Calculated properties

rock-salt TiN (Fm-3m), +1.6% uniaxial strain along [111] | DFT (PBEsol) | DOS near E_F (about ±0.2 eV) 0.410 states/eV per atom | Fermi-surface average of v_F 7.174 10⁵ m/s | strain energy per atom 2.999 meV per atom | tension-positive uniaxial stress 6.902 GPa
TaMoSe3Te (P3m1, No. 156) | rev-vdW-DF2 | DOS near E_F (about ±0.2 eV) 0.592 states/eV per atom
ZrMoN2 (P-6m2, No. 187), +0.75% (0001) biaxial strain | DFT (LDA) | DOS near E_F (about ±0.2 eV) 0.281 states/eV per atom
PbMnS3 (P63mc, No. 186) | DFT (LDA) (remark: doubtful) | DOS near E_F (about ±0.2 eV) 0.235 states/eV per atom | spin polarization near the Fermi level -3.14 %
TaNbAsP (Imm2, No. 44), under +4.5% shear between [001] and [010] | rev-vdW-DF2 (remark: doubtful) | DOS near E_F (about ±0.2 eV) 0.126 states/eV per atom
PdNi3Si4 (Pm, No. 6) | DFT (PBEsol) | DOS near E_F (about ±0.2 eV) 0.260 states/eV per atom
NbVCSi (R3m, No. 160) | AM05 | DOS near E_F (about ±0.2 eV) 0.932 states/eV per atom | Fermi-surface average of v_F 3.391 10⁵ m/s
fcc platinum, -1% (001) biaxial strain | WC | DOS near E_F (about ±0.2 eV) 1.860 states/eV per atom | Fermi-surface average of v_F 4.093 10⁵ m/s
BaCoSO (Cmcm, No. 63), +1.5% axial strain in the [010] direction | DFT (PBEsol) | DOS near E_F (about ±0.2 eV) 0.641 states/eV per atom | highest spin magnetic moment among all atomic sites 2.200 μB | strain energy per atom 0.859 meV per atom | tension-positive uniaxial stress 1.021 GPa; vs measured: unstrained BaCoSO (orthorhombic, BaZnSO type, Cmcm): ordered moment 2.75 μB (for Co, neutron powder diffraction)
WC-type tungsten mononitride, +1.2% axial strain in the [1-100] direction | DFT (PBE) | DOS near E_F (about ±0.2 eV) 0.532 states/eV per atom | Fermi-surface average of v_F 6.860 10⁵ m/s | strain energy per atom 2.497 meV per atom | tension-positive uniaxial stress 6.163 GPa
PdCo2 (P-3m1, No. 164) | DFT (PBE) | DOS near E_F (about ±0.2 eV) 0.900 states/eV per atom | Fermi-surface average of v_F 3.633 10⁵ m/s | spin polarization near the Fermi level -62.63 % | highest spin magnetic moment among all atomic sites 1.803 μB
TaWN (P3m1) | PW91 | DOS near E_F (about ±0.2 eV) 0.606 states/eV per atom | Fermi-surface average of v_F 6.010 10⁵ m/s
Fe2CoPd (P4/mmm, No. 123), at the lattice parameters of Fe2CoNi | DFT (PBEsol) | DOS near E_F (about ±0.2 eV) 1.042 states/eV per atom | Fermi-surface average of v_F 2.792 10⁵ m/s | spin polarization near the Fermi level -71.79 % | highest spin magnetic moment among all atomic sites 2.666 μB
Zr2HfSe6 (I4/mmm, No. 139), at 6 GPa | DFT (r2SCAN) | DOS near E_F (about ±0.2 eV) 0.268 states/eV per atom
NbWSSe3 (P3m1), +1% biaxial strain in the (0001) plane | DFT (PBE) | DOS near E_F (about ±0.2 eV) 0.489 states/eV per atom
Zr2NS (P4/mmm, No. 123) | PBE+rVV10L | DOS near E_F (about ±0.2 eV) 0.544 states/eV per atom | Fermi-surface average of v_F 7.823 10⁵ m/s
In2MnFeO6 (P-6m2, No. 187) | DFT (PBEsol) | DOS near E_F (about ±0.2 eV) 0.205 states/eV per atom | spin polarization near the Fermi level 0.58 % | highest spin magnetic moment among all atomic sites 3.889 μB
titanium monosilicide (TiSi) (Cmmm, No. 65), uniaxial [001] strain of -3%, laterally clamped | DFT (LDA) | DOS near E_F (about ±0.2 eV) 0.523 states/eV per atom | strain energy per atom 12.74 meV per atom | tension-positive uniaxial stress -9.332 GPa
L12 LuAl3 (Pm-3m, No. 221) | DFT (r2SCAN) | DOS near E_F (about ±0.2 eV) 0.296 states/eV per atom | Voigt–Reuss–Hill shear modulus 74.82 GPa | Hill-averaged Young's modulus 174.9 GPa | elastic tensor component C11 184.1 GPa | elastic tensor component C12 40.12 GPa | elastic tensor component C44 76.75 GPa
TaMoN2 (P3m1, No. 156) | DFT (PBE) | DOS near E_F (about ±0.2 eV) 0.594 states/eV per atom
WAl4 (I4/m, No. 87), +2.4% (100) biaxial strain | DFT (PBE) (remark: doubtful: the cells may differ in a second way, such as a distortion that only some of them made, so their differences needn't come from the stated change) | DOS near E_F (about ±0.2 eV) 0.368 states/eV per atom | strain energy per atom 0.753 meV per atom | average in-plane stress (tensile positive) 1.601 GPa
HgSiSb2 (R3m, No. 160) | DFT (PBE) | DOS near E_F (about ±0.2 eV) 0.350 states/eV per atom | Fermi-surface average of v_F 4.332 10⁵ m/s
CaGa2Sb2 (R-3m) | DFT (PBE) | DOS near E_F (about ±0.2 eV) 0.071 states/eV per atom
YTaCu2Si4 (P4mm, No. 99), +0.8% (110) biaxial strain | DFT (PBE) | DOS near E_F (about ±0.2 eV) 0.278 states/eV per atom | strain energy per atom 1.582 meV per atom | average in-plane stress (tensile positive) 1.978 GPa
AgAuCd2Bi2 (R3m, No. 160) | SCAN | DOS near E_F (about ±0.2 eV) 0.317 states/eV per atom
AgSbTeSe (R3m), on the lattice of AuSbTeSe | DFT (PBEsol) (remark: doubtful) | DOS near E_F (about ±0.2 eV) 0.192 states/eV per atom
Li4CuInSn2 (R-3m) | DFT (PBEsol) | DOS near E_F (about ±0.2 eV) 0.313 states/eV per atom
diiron silicide (Fe2Si) (P63/mmc, No. 194), at 6 GPa | DFT (PBE) | DOS near E_F (about ±0.2 eV) 0.836 states/eV per atom | spin polarization near the Fermi level -43.96 % | highest spin magnetic moment among all atomic sites 2.199 μB
Be (Im-3m) | DFT (r2SCAN) (remark: doubtful) | DOS near E_F (about ±0.2 eV) 0.119 states/eV per atom
YRh2 (Fd-3m) | DFT (r2SCAN) | DOS near E_F (about ±0.2 eV) 0.518 states/eV per atom
Au3Fe (C2/m, No. 12) | DFT (PBE) | DOS near E_F (about ±0.2 eV) 0.672 states/eV per atom | Fermi-surface average of v_F 4.233 10⁵ m/s | spin polarization near the Fermi level -60.35 % | highest spin magnetic moment among all atomic sites 2.922 μB; vs measured: Au3Fe (alloy, Fm-3m): ordered moment 3 μB (for Fe, SQUID magnetometry)
D022 titanium trialuminide | DFT (PBEsol) | DOS near E_F (about ±0.2 eV) 0.436 states/eV per atom | Fermi-surface average of v_F 4.599 10⁵ m/s | unscreened plasma energy averaged over polarisation directions 4.224 eV | intraband plasma energy for polarisation parallel to the basal plane 4.346 eV | intraband plasma frequency ω_p (E ∥ c) 3.969 eV | (ρλ)_avg over directions 14.47 10⁻¹⁶ Ω m²